- Fe3Ge (Fm-3m), +1.5% [111] uniaxial strain: PBEsol+DMFT computed band gap 0.00 eV
- Y2Mo2O7 pyrochlore, under biaxial strain of -1% in the (001) plane: MACE-MPA-0 (machine-learned potential) atomic volume 12.6 Å^3/atom; vs expt.: unstrained Y2Mo2O7 (Fd-3m): volume = 12.17 Å³/atom (diffraction)
- TiMo4Al (C2/m): r²SCAN lattice constant a 9.824 Å, lattice constant b 3.173 Å, c-axis length 6.317 Å, crystallographic density Dx 8.123 g cm⁻³, average nearest-neighbor distance 2.654 Å, β angle of the conventional unit cell 107.8 deg
- HfBi (P6_3/mmc): PET-OMAD-S (machine-learned potential) arithmetic mean of the Voigt and Reuss shear moduli 27.61 GPa, Young's modulus (Voigt–Reuss–Hill average) 74.96 GPa, second-order elastic constant C11 98.39 GPa, second-order elastic constant C12 78.19 GPa, second-order elastic constant C13 80.72 GPa, second-order elastic constant C33 120.0 GPa
- Ti3Sn (Pm-3m): DFT-LDA N(E) within ~0.2 eV of EF 1.440 states/eV per atom
- delafossite AgAlO2 (R-3m), -0.75% [11-20] uniaxial strain: WC (remark: doubtful) directional harmonic mean hole mass ⟨1/mh*⟩⁻¹ 1.173 m_0
- Zr2Ti4TaMoGe4 (I4mm): AM05 N(E) within ~0.4 eV of EF 0.716 states/eV per atom
- InGa2Al4P7 (Imm2): GW (G0W0 from HSE06) computed band gap 2.14 eV
- CrGeO3 (Pmma), ↑↓↑↓ spin stacking of (100) planes: r2SCAN+rVV10 computed band gap 0.62 eV
- LuScO3 (R3m): LAK atomic volume 13.5 Å^3/atom
- Ti8InC4 (I4/m): r²SCAN crystallographic density Dx 5.063 g cm⁻³, average nearest-neighbor distance 2.166 Å, lattice constant a 10.68 Å, c-axis length 3.137 Å, In-site bond length averaged over the 10 nearest neighbours 3.058 Å
- NaSnF2I (P2_1/m): GGA-PBEsol directional harmonic mean hole mass ⟨1/mh*⟩⁻¹ 1.117 m_0
- Hf2Zr2Se7Te (Pm), -0.75% uniaxial strain along [100]: BEEF-vdW computed band gap 0.00 eV
- EuAuBi (P63/mmc), on the lattice of EuCuBi: HSE total magnetic moment per atom 2.33 Bohr magnetons per atom
- Ba3Mg2Cu2As4 (P-3m1): optB88-vdW computed minimum direct band gap 0.406 eV
- MnFe6Ni7 (P4/mmm): MEAM (force field) bulk modulus K 177 GPa